DFT-LDA gives PbGe3 (space group P3m1) an average volume per atom of 26.1 Å³ per atom. PBE+D4 gives LiPF6 (space group R-3) a CBM effective mass of 0.87 mₑ. PET-OMat-S (machine-learned potential) gives GaInN2 (space group Pm) an average volume per atom of 11.7 Å³ per atom. GGA-PBEsol gives HfZr3C4 (space group Pm-3m) (biaxially strained by +1.2% in the (110) plane) an average volume per atom of 12.8 Å³ per atom. GGA-PBEsol predicts that In3Ga3N4As2 (space group P3m1) has a density of states within about 0.4 eV of the Fermi energy of 0.162 states/eV per atom. GGA-PBE gives HfZrVN3 (space group P3m1) (in the HfZrTiN3 lattice) a mean distance to the closest neighbouring atom of 2.209 Å and a mean V-site bond distance (CN = 6) of 2.176 Å. GGA-PBEsol gives Pb2TiSnO6 (space group P4mm) (biaxially strained by +2.4% in the (110) plane) an average volume per atom of 13.4 Å³ per atom. GGA-PBE predicts that InGaBi2 (space group R3m) has a density of 6.784 g/cc, a mean distance to the closest neighbouring atom of 2.839 Å, a lattice parameter a of 4.701 Å, a unit cell dimension c of 23.11 Å and a mean Bi-site bond distance (CN = 4) of 2.884 Å. GFN1-xTB (tight binding) predicts that copper (Cu) has an average volume per atom of 14.0 Å³ per atom. When it is measured, the volume is 11.49 Å³/atom (180 K, diffraction). GGA-PBE predicts that Ba2ZrSnO6 (space group Fm-3m) (in the Ba2TiSnO6 lattice) has a lowest optical phonon frequency at Γ (imaginary shown as negative) of 41.20 cm⁻¹, a relative permittivity ε_r (electronic contribution, averaged over directions) of 4.561, a direction-averaged n(0) of 2.136 and a refractive index difference n_e − n_o of 0.000. GGA-PBE gives La3Si2F (space group P-4m2) a formation enthalpy of -1.19 eV atom⁻¹. rev-vdW-DF2 predicts that HgSnSeTe (space group P-6m2) has an average volume per atom of 35.9 Å³ per atom.